DFT results

| formula | symmetry | case | method | remark | highest optical phonon frequency at Γ [1/cm] | measured |
|---|---|---|---|---|---|---|
| NaK3ZrSe4 | P-43m, No. 215 | in the NaAg3ZrSe4 lattice | DFT (PBEsol) | without LO-TO splitting | 350 | - |
| SrMgSn2Al | I-4m2, No. 119 | - | PET-OMAD-S (machine-learned potential) | without LO-TO splitting | 246 | - |
| SrCuGe | P63/mmc, No. 194 | +1.6% (11-20) biaxial strain | PET-MAD-S 1.6 (machine-learned potential) | without LO-TO splitting | 207 | - |
| Cu2Al3 | P-3m1 | - | DFT (LDA) | without LO-TO splitting | 359 | - |
| WC-type MoP | - | applied [11-20]–[0001] shear of +3.6% | DFT (LDA) | without LO-TO splitting | 447 | unstrained MoP (P-6m2): highest zone-centre phonon = 409 cm⁻¹ (single crystal, Raman at room temperature) |
| Al2PAsO8 | Cmmm, No. 65 | applied [001]–[100] shear of +1.2% | DFT (PBEsol) | without LO-TO splitting | 864 | - |
| Sr5MgS6 | C2/m, No. 12 | [010] axis strained by +2.4%, remaining dimensions unchanged | DFT (PBEsol) | without LO-TO splitting | 253 | - |
| CaLaAuGa | F-43m, No. 216 | - | vdW-DF-C09 | without LO-TO splitting | 179 | - |
| WRh4 | I4/m | on the lattice of CrRh4 | DFT (r2SCAN) | without LO-TO splitting | 240 | - |
| tetragonal SiS2 | - | - | DFT (PBEsol) | without LO-TO splitting | 540 | SiS2 (bulk chain structure of edge-sharing tetrahedra, Ibam): highest zone-centre phonon = 630 cm⁻¹ (Raman) |
| Ca3Al2Te6 | R3, No. 146 | - | DFT (PBEsol) | without LO-TO splitting | 325 | - |
| hcp Au | P63/mmc, No. 194 | - | DFT (LDA) | without LO-TO splitting | 152 | - |
| TiAl3-type TaPd3 | - | +1.5% (001) biaxial strain | EAM (force field) | without LO-TO splitting | 189 | - |
| CaCdO2 | Pnma, No. 62 | - | DFT (PBEsol) | without LO-TO splitting | 578 | - |
| PtAu5 | C2/m, No. 12 | under 4 GPa pressure | DFT (r2SCAN) | without LO-TO splitting | 165 | - |
| InGa2BAs4 | Pm, No. 6 | - | MACE-MPA-0 (machine-learned potential) | without LO-TO splitting | 418 | - |
| antiperovskite Co3MgC | Pm-3m, No. 221 | - | MACE-MPA-0 (machine-learned potential) | without LO-TO splitting | 472 | - |
| Sr2PdH4 | I4/mmm, No. 139 | - | DFT (r2SCAN) | without LO-TO splitting | 1807 | - |
| Ag10InSn | C2/m, No. 12 | - | PET-OMat-S (machine-learned potential) | without LO-TO splitting | 150 | - |
| chalcopyrite AgAlS2 | I-42d, No. 122 | +1% [001] uniaxial strain | DFT (r2SCAN) | without LO-TO splitting | 440 | - |
| CaRhN | P4/mmm, No. 123 | - | optB88-vdW | without LO-TO splitting | 830 | - |
| NbTi2InB | P4/mmm, No. 123 | - | HISS | without LO-TO splitting | 726 | - |
| CrIn4 | Im-3m, No. 229 | - | AM05 | without LO-TO splitting | 269 | - |
| wurtzite-kesterite Ag2ZnSnS4 | - | +0.75% (001) biaxial strain | DFT (r2SCAN) | without LO-TO splitting | 349 | - |
| BaCu2HfS4 | I222, No. 23 | -1.2% [100] uniaxial strain | DFT (r2SCAN) | without LO-TO splitting | 369 | - |
| WRu2Zn | Fm-3m, No. 225 | under 7.5 GPa pressure | hybrid DFT (HSE06) | without LO-TO splitting | 272 | - |
| ZrTa7 | P4/mmm, No. 123 | - | DFT (PBEsol) | without LO-TO splitting | 188 | - |
| TiSi4C5 | I-4m2 | - | PET-MAD-S 1.6+D3(BJ) (machine-learned potential) | without LO-TO splitting | 898 | - |
| α-MgCl2 | R-3m | - | rev-vdW-DF2 | without LO-TO splitting | 343 | - |
| ordered Hg0.25Cd0.75O | Pmmm, No. 47 | - | PET-OMat-S (machine-learned potential) | without LO-TO splitting | 365 | - |
| Ba2AuAl7 | P-4m2, No. 115 | - | MACE-MPA-0 (machine-learned potential) | without LO-TO splitting | 295 | - |
| Sr2Mn2OTe2F2 | I4/mmm, No. 139 | -1.5% [110] uniaxial strain | CHGNet 0.3.0 (machine-learned potential) | without LO-TO splitting | 367 | - |